DFT-PBEsol gives In5FeZr6 (Immm, No. 71) a theoretical bandgap energy of 0.00 eV.
DFT (r2SCAN) predicts that Y2Hg2In (P4/mbm) (-3% biaxial strain in the (100) plane) has a lattice constant c of 3.936 Å, a ρ of 9.277 g/cm3, an average nearest-neighbour interatomic distance of 2.956 Å, a minimum first-shell distance around In of 3.012 Å, a maximum distance from In to its first-shell neighbors of 3.234 Å and an out-of-plane strain normal to (100) of 3.785 %.
rSCAN predicts that Ag3C (P6322, No. 182) (in the Pd3C lattice) has an average DOS within approximately ±0.2 eV of the Fermi level of 0.602 states/eV per atom.
DFT (r2SCAN) gives BaSrNb4O12 (P2/m) (+2.4% biaxial strain in the (100) plane) (remark: doubtful) a hole effective mass mh* harmonically averaged over directions of 1.779 m0 and an energy relative to the unstrained structure of 8.313 meV/atom.
Experimentally, unstrained NiMoO4 (C2/m) has an ordered moment of 1.45 μB (for Ni, 1.5 K, neutron powder diffraction). DFT-PBEsol predicts that alpha-NiMoO4 (C2/m) (+0.8% biaxial strain in the (001) plane) has a highest spin magnetic moment among all atomic sites of 1.521 Bohr magnetons, an energy relative to the unstrained structure of 1.040 meV/atom and a mean in-plane normal stress in the tension-positive convention of 1.747 GPa.
hybrid DFT (HSE06) gives SnZr2 (P63/mmc, No. 194) (in the Ti2Sn lattice) an elastic stiffness coefficient c44 of 88.85 GPa, a ν_VRH of 0.301, a vL (polycrystal) of 6.455 km/s, a polycrystalline shear wave velocity of 3.441 km/s and a Debye temperature ΘD from the average sound velocity of 437.3 K.
hybrid DFT (HSE06) gives Ni3Pd3Fe2 (Pmmm, No. 47) (-3% (001) biaxial strain) an average DOS within approximately ±0.2 eV of the Fermi level of 0.273 states/eV per atom, a degree of spin polarisation around EF of -30.19 % and a highest spin magnetic moment among all atomic sites of 3.574 Bohr magnetons.
DFT (r2SCAN) predicts that FeLiSe2 (R-3m, No. 166) has a ρ of 4.912 g/cm3, an average nearest-neighbour interatomic distance of 2.620 Å, an a of 3.663 Å, a lattice constant c of 19.27 Å and an average nearest-neighbor distance at the 6-coordinate Fe site of 2.584 Å.